Calculated properties

Compound; Space group; System; Method; Remark; Maximum zone-center phonon frequency (no LO-TO splitting) [cm-1]; expt.
monoclinic Al3Co2Ni; C2/m; -3% (001) biaxial strain; r²SCAN; without LO-TO splitting; 450; -
tetragonal AlGeTa; P4/nmm; -; GGA-PBEsol; without LO-TO splitting; 357; -
Be2Hg2STe3; Pmm2; -3% biaxial strain in the (001) plane, other dimensions held; r²SCAN; without LO-TO splitting; 520; -
hexagonal B2CaPt3; P6/mmm; -; GGA-PBEsol; without LO-TO splitting; 574; -
tetragonal AsLaRh; I41md; -2.25% biaxial strain parallel to (001), zero out-of-plane strain; PET-OMat-S (machine-learned potential); without LO-TO splitting; 250; -
tetragonal HfTe; I41md; -; vdW-DF3-opt1; without LO-TO splitting; 184; -
tetragonal Ag8Al; I4/mmm; -; HSE; without LO-TO splitting; 183; -
tetragonal NbZn; P4/mmm; -; PET-MAD-S 1.6 (machine-learned potential); without LO-TO splitting; 242; -
PtRhCuAl; P42/mmc; -; HSE; without LO-TO splitting; 371; -
Mn3CdN; Pm-3m; on the lattice of Mn3ZnN; PET-OMat-S (machine-learned potential); without LO-TO splitting; 606; -
cubic calcium fluorotitanate (CaTiF6); Fm-3m; -; GGA-PBEsol; without LO-TO splitting; 642; -
AlGa2P2Sb; Cm; +2% biaxial strain in the (100) plane, other dimensions held; r²SCAN; without LO-TO splitting; 408; -
AgCuCl6; R-3; -; HSE; without LO-TO splitting; 287; -
rhombohedral FeO3Pt; R-3; -; CHGNet 0.3.0 (machine-learned potential); "not the ground state; without LO-TO splitting"; 711; -
tetragonal C2CrMoTaV; P4mm; -; PET-OMat-S (machine-learned potential); without LO-TO splitting; 653; -
zinc-blende GaSb; F-43m; -; PET-OMAD-S (machine-learned potential); without LO-TO splitting; 214; highest zone-centre phonon 225.6 cm⁻¹ (zinc blende, Raman scattering)